LDA run on ordered CuIn0.5Al0.5O2 [No. 164] finished: average volume per atom = 11 A^3/atom
r2SCAN+D3(BJ)-ATM run on delta′-Al3Li [No. 221] finished: average volume per atom = 16 A^3/atom
PBE run on B2LuOs3 [No. 191], -0.8% biaxial strain in the (10-10) plane finished: average volume per atom = 13 A^3/atom; vs measured: unstrained B2LuOs3 (P6/mmm): volume = 13.16 Å³/atom (diffraction)
PBEsol run on C2HfY [No. 166] finished: average volume per atom = 14 A^3/atom
PET-OMat-S+D3(BJ) (machine-learned potential) run on AsNb [No. 109] finished: average volume per atom = 17 A^3/atom; vs measured: volume = 17.39 Å³/atom (diffraction)
PET-OMat-S (machine-learned potential) run on BaO6PbZr2 [No. 123], +1.5% uniaxial strain along [110] finished: average volume per atom = 15 A^3/atom
PET-OMAD-S (machine-learned potential) run on GeIn2Na2S6 [No. 9] finished: average volume per atom = 25 A^3/atom; vs measured: volume = 25.07 Å³/atom (293 K, diffraction)
PBE run on AlBP2 [No. 6], +0.5% uniaxial strain along [001] finished: average volume per atom = 16 A^3/atom
PBE run on ordered Ba0.5Sr0.5TaO3 [No. 38], +1.6% uniaxial strain along [100] finished: average volume per atom = 14 A^3/atom
PBEsol run on AgAl4 [No. 187] finished: average volume per atom = 16 A^3/atom
PBE run on BaAg2ZrTe4 [Cmm2], at 4 GPa finished: average volume per atom = 31 A^3/atom
PBE run on ordered Hf1.5Zr1.5Al3C5 [No. 156] finished: average volume per atom = 12 A^3/atom